Simulation summary

PBE+D3(BJ) gives VMoSSeTe2 (P3m1) (at a pressure of 1.5 GPa) a lattice parameter along the a axis of 3.342 angstrom, a lattice constant c of 25.20 angstrom, a crystal density of 6.992 g/cm³, an average nearest-neighbor distance of 2.519 angstrom, a distance from molybdenum to the closest atom in its first coordination shell of 2.416 angstrom and a longest Mo bond length in the first coordination shell of 2.713 angstrom.
DFT-PBEsol gives SrHfCu8Ge2 (Cmmm) a lattice parameter along the a axis of 4.939 angstrom, a lattice parameter b of 8.656 angstrom, a lattice constant c of 8.195 angstrom, a crystal density of 8.719 g/cm³, an average nearest-neighbor distance of 2.536 angstrom and a distance from strontium to the closest atom in its first coordination shell of 2.862 angstrom.
rev-vdW-DF2 gives Ge2SbAuTe5 (P3m1) (-1% (0001) biaxial strain) a lattice parameter along the a axis of 4.203 angstrom, a lattice constant c of 16.11 angstrom, a crystal density of 7.425 g/cm³, an average nearest-neighbor distance of 2.933 angstrom, a distance from germanium to the closest atom in its first coordination shell of 2.934 angstrom and a longest Ge bond length in the first coordination shell of 3.002 angstrom.
DFT-r2SCAN gives InAlO3 (P6_3/mmc) a lattice parameter along the a axis of 3.253 angstrom, a lattice constant c of 11.88 angstrom, a crystal density of 5.787 g/cm³, an average nearest-neighbor distance of 1.937 angstrom, a distance from oxygen to the closest atom in its first coordination shell of 1.878 angstrom and a longest O bond length in the first coordination shell of 1.878 angstrom.
DFT-PBEsol predicts that MgNiO2 (R-3m) (-2.4% (0001) biaxial strain) has a lattice parameter along the a axis of 2.908 angstrom, a lattice constant c of 14.46 angstrom, a crystal density of 5.412 g/cm³, an average nearest-neighbor distance of 2.063 angstrom, a distance from nickel to the closest atom in its first coordination shell of 2.072 angstrom and a longest Ni bond length in the first coordination shell of 2.072 angstrom.
Measurements on BaS2 (C2/c) find a = 9.299, b = 4.736, c = 8.993 Å (diffraction, on the paper's own axes). Measurements on unstrained BaS2 (YbS2 type, C2/c) find a density of 3.84 g/cm³ (single crystal, X-ray density, X-ray diffraction). DFT-PBEsol gives BaS2 (C2/c) (+2% biaxial strain in the (001) plane) a lattice parameter along the a axis of 9.284 angstrom, a lattice parameter b of 4.791 angstrom, a lattice constant c of 8.858 angstrom, a crystal density of 3.874 g/cm³, an average nearest-neighbor distance of 2.449 angstrom and a distance from barium to the closest atom in its first coordination shell of 3.119 angstrom.
DFT-PBEsol predicts that ordered Ba0.5Sr0.5TiO3 (R3m) has a lattice parameter along the a axis of 5.573 angstrom, a lattice constant c of 13.68 angstrom, a crystal density of 5.642 g/cm³, an average nearest-neighbor distance of 2.065 angstrom, a distance from strontium to the closest atom in its first coordination shell of 2.702 angstrom and a longest Sr bond length in the first coordination shell of 2.880 angstrom.
PBE+U gives Li16EuAl12 (I-43m) a lattice parameter along the a axis of 10.18 angstrom.
As measured, unstrained SiC (2H wurtzite, P63mc) has a density of 3.2 g/cm³ (single crystal, X-ray density, X-ray diffraction). As measured, unstrained SiC (α, wurtzite, P63mc) has a = 3.081, c = 5.039 Å. DFT-PBEsol predicts that wurtzite carborundum (+0.75% (0001) biaxial strain) has a lattice parameter along the a axis of 3.099 angstrom, a lattice constant c of 5.039 angstrom, a crystal density of 3.178 g/cm³, an average nearest-neighbor distance of 1.894 angstrom, a distance from carbon to the closest atom in its first coordination shell of 1.894 angstrom and a longest C bond length in the first coordination shell of 1.899 angstrom.
PBE+D3(BJ) gives AlB5N3P3 (Amm2) (at a pressure of 3 GPa) a lattice parameter along the a axis of 5.971 angstrom, a lattice parameter b of 2.774 angstrom, a lattice constant c of 16.08 angstrom, a crystal density of 2.693 g/cm³, an average nearest-neighbor distance of 1.611 angstrom and a distance from phosphorus to the closest atom in its first coordination shell of 1.754 angstrom.
rVV10 predicts that ordered Sn0.25Ge0.75Te0.25Se0.75 (Pm) has a lattice parameter along the a axis of 4.572 angstrom, a lattice parameter b of 4.100 angstrom, a lattice constant c of 11.66 angstrom, a crystal density of 5.326 g/cm³, an average nearest-neighbor distance of 2.667 angstrom and an angle β between the conventional lattice vectors a and c of 90.84 deg.
DFT-PBEsol gives ordered CdSe0.5Te0.5 (P-4m2) a lattice parameter along the a axis of 4.442 angstrom, a lattice constant c of 6.254 angstrom, a crystal density of 5.806 g/cm³ and an average nearest-neighbor distance of 2.687 angstrom.
DFT-PBEsol gives HfTi2NiSi4 (Pm) (at a pressure of 15 GPa) a lattice parameter along the a axis of 4.930 angstrom, a lattice parameter b of 3.821 angstrom, a lattice constant c of 5.822 angstrom, a crystal density of 6.929 g/cm³, an average nearest-neighbor distance of 2.403 angstrom and a distance from titanium to the closest atom in its first coordination shell of 2.510 angstrom.
DFT-PBE gives Hf2TiCrN4 (P2/m) (+1.5% (100) biaxial strain) a lattice parameter along the a axis of 5.225 angstrom, a lattice parameter b of 3.183 angstrom, a lattice constant c of 5.506 angstrom, a crystal density of 9.938 g/cm³, an average nearest-neighbor distance of 2.188 angstrom and a distance from nitrogen to the closest atom in its first coordination shell of 2.169 angstrom.
As measured, LuTaO4 (phase not stated) at ambient pressure has a density of 9.75 g/cm³. DFT-PBEsol predicts that lutetium orthotantalate (LuTaO4) (P-4m2) (at a pressure of 5 GPa) has a lattice parameter along the a axis of 3.517 angstrom, a lattice constant c of 5.232 angstrom, a crystal density of 10.78 g/cm³, an average nearest-neighbor distance of 2.070 angstrom, a distance from tantalum to the closest atom in its first coordination shell of 2.007 angstrom and a longest Ta bond length in the first coordination shell of 2.007 angstrom.
In experiments on unstrained PtZn (P4/mmm), a = 2.864, c = 3.51 Å (diffraction). DFT-PBE predicts that L10 PtZn (P4/mmm) (+1% biaxial strain in the (001) plane) has a lattice parameter along the a axis of 2.907 angstrom, a lattice constant c of 3.463 angstrom, a crystal density of 14.78 g/cm³, an average nearest-neighbor distance of 2.688 angstrom, a distance from platinum to the closest atom in its first coordination shell of 2.688 angstrom and a longest Pt bond length in the first coordination shell of 2.907 angstrom.